* Be2 Pt1 in Fm-3m: DFT-HSE06 computed Eg 0.00 eV
* K1 Mn1 Se2 in I-4m2: DFT-r2SCAN volume 26.7 Å³ per atom
* zircon-type ScVO4 in I41/amd: DFT-HSE06 computed Eg 4.16 eV [expt.: optical gap = 3.49 eV (77 K, lowest band of the luminescence excitation spectrum)]
* F1 Hf1 Lu1 O3 in P-1: DFT-r2SCAN optical dielectric constant 3.81, frequency of the lowest Γ-point optical mode 101 1/cm, ω_max(Γ) with LO–TO splitting 763 1/cm, average polar-mode frequency ⟨ω⟩ 261 1/cm
* Au11 K3 Pt4 in P6/mmm: DFT-r2SCAN magnetic moment per atom 0.00 Bohr magnetons per atom
* Ge1 Pt1 Se1 in R3: DFT-HSE06 Eg^HSE06 1.11 eV
* NaTlF4 in P4/mmm: the Bethe-Salpeter equation (on r2SCAN's bands) total oscillator strength f_tot of the first bright exciton 2.91 per nm³, ΔEST 142.5 meV, oscillator strength of the first bright exciton along its strongest polarization direction 4.4 per nm³, Eb^BSE (lowest singlet exciton) 1.006 eV, E(first bright exciton) − E(S1) 527 meV
* H1 Pd3 Sn1 in Pm-3m: DFT-r2SCAN frequency of the highest optical mode at q = 0 neglecting LO–TO splitting 376 1/cm, minimum optical vibrational frequency 100 1/cm, ν(H) with the other atoms fixed 375 1/cm